Computed values

Pt3PdSi4 (space group Pm, monoclinic) / DFT-PBEsol / volume 15 Å^3/atom
SiGe (space group Pmm2, orthorhombic), biaxially strained by +0.8% in the (001) plane / DFT-PBE (remark: without LO-TO splitting) / maximum zone-center phonon frequency (no LO-TO splitting) 452 cm^-1 [experiment: Si0.5Ge0.5 (diamond-type random alloy, Fd-3m): highest zone-centre phonon = 490 cm⁻¹ (film, 300 K, Raman scattering)]
Sn2GeSi (space group P-4m2, tetragonal), (001) plane strained biaxially by -1.5%, remaining dimensions unchanged / DFT-PBEsol / strain-induced change in total energy 5.379 meV atom⁻¹ / half-trace of the in-plane stress tensor (compression negative) -2.046 GPa
Co3PdSi4 (space group R3, rhombohedral) / GFN1-xTB (tight binding) / lowest zone-center optical phonon frequency (negative if imaginary) 121.3 cm^-1
ZrTaNb4N6 (space group C2/m, monoclinic), at p = 2.5 GPa / DFT-r2SCAN / unit-cell edge length a 16.25 Å / cell length b 3.125 Å / c 5.420 Å / crystal density 9.248 g/cm^3 / average distance from each atom to its closest neighbor 2.191 Å / shortest Nb–neighbor distance in the first coordination shell 2.171 Å
defect chalcopyrite CdIn2Te4 / DFT-r2SCAN / volume 36 Å^3/atom [experiment: volume = 34.10 Å³/atom (diffraction)]
NiAl2 (space group Immm) / DFT-r2SCAN / volume 13 Å^3/atom
CuTlF4 (space group Cmmm, orthorhombic), at p = 1 GPa / DFT-PBEsol / volume 14 Å^3/atom